{"formula": "Ti2ZnN", "sg": "Cmcm", "xc": "OFR2", "remark": "doubtful: it includes the strain energy of another functional's geometry", "enthalpy of formation [eV atom⁻¹]": -1.20}
{"formula": "PtNi3O6 (platinum nickel oxide)", "sg": "R3, rhombohedral", "case": "ε_biax = +1% in the (0001) plane", "xc": "MACE-MPA-0 (machine-learned potential)", "lowest q = 0 optical phonon frequency ν_opt (minus sign if imaginary) [cm-1]": 153.3}
{"formula": "HKRb2Te", "sg": "P4/mmm, tetragonal", "case": "+2% axial strain in the [100] direction", "xc": "PBEsol+D3", "calculated minimum direct band gap [eV]": 2.435}
{"formula": "C15 Ir2Y", "sg": "Fd-3m, cubic", "xc": "PBEsol+SOC", "N(E) within ~0.2 eV of EF [states/eV per atom]": 0.738}
{"formula": "BaCa", "sg": "Cmmm", "case": "on the lattice of BaSr", "xc": "DFT-LDA", "calculated band-gap energy [eV]": 0.00}
{"formula": "MoSnO4 (molybdenum tin oxide)", "sg": "P213, cubic", "xc": "CHGNet 0.3.0 (machine-learned potential)", "remark": "without LO-TO splitting", "maximum zone-center phonon frequency (no LO-TO splitting) [cm-1]": 820, "lab value": "MoSnO4 (P213): highest zone-centre phonon 911 cm⁻¹ (nanostructure, Raman)"}
{"formula": "Ga3Ge3LuO14Si", "sg": "C2/m, monoclinic", "xc": "DFT (r2SCAN)", "enthalpy of formation [eV atom⁻¹]": -2.15}
{"formula": "intermetallic ScHfCu4", "sg": "P4/mmm, tetragonal", "case": "fixed ScHfAu4 cell", "xc": "SOGGA", "N(E) within ~0.2 eV of EF [states/eV per atom]": 0.444}
{"formula": "A15 Cr3Ge", "case": "ε_biax = -4.5% in the (111) plane", "xc": "DFT (PBEsol)", "remark": "without LO-TO splitting", "maximum zone-center phonon frequency (no LO-TO splitting) [cm-1]": 371}
{"formula": "intermetallic Mo2CuAl", "sg": "I4/mmm, tetragonal", "case": "fixed V2CuAl cell", "xc": "DFT (PBEsol)", "ρ0λ within the basal plane [10⁻¹⁶ Ω m²]": 6.842, "ρλ along the c-axis [10⁻¹⁶ Ω m²]": 13.43}
{"formula": "CsCl-type AlPd", "xc": "DFT (PBEsol)", "remark": "without LO-TO splitting", "maximum zone-center phonon frequency (no LO-TO splitting) [cm-1]": 238}
{"formula": "AuIrTe2", "sg": "R-3m", "xc": "PET-OMat-S (machine-learned potential)", "V/N [Å³/atom]": 27.9}
{"formula": "LiNbO3-type O3SnZn", "case": "ε_biax = +3% in the (11-20) plane", "xc": "DFT (r2SCAN)", "lowest q = 0 optical phonon frequency ν_opt (minus sign if imaginary) [cm-1]": 94.21, "one-third of the trace of the high-frequency dielectric tensor": 4.462, "polarization-averaged long-wavelength refractive index": 2.112}
{"formula": "AlCNSi", "sg": "P3m1, trigonal", "case": "ε_biax = -1.2% in the (0001) plane", "xc": "DFT (r2SCAN)", "E_strained − E_unstrained [meV/atom]": 5.374, "⟨σ∥⟩ (tension positive) [GPa]": -7.058}
{"formula": "As2BiLu3", "sg": "P-3m1, trigonal", "xc": "hybrid DFT (HSE06)", "V/N [Å³/atom]": 25.2}
{"formula": "hexagonal CW", "sg": "P-6m2, hexagonal", "case": "+2.4% axial strain in the [0001] direction", "xc": "SevenNet-0 (machine-learned potential)", "lowest q = 0 optical phonon frequency ν_opt (minus sign if imaginary) [cm-1]": 375.1}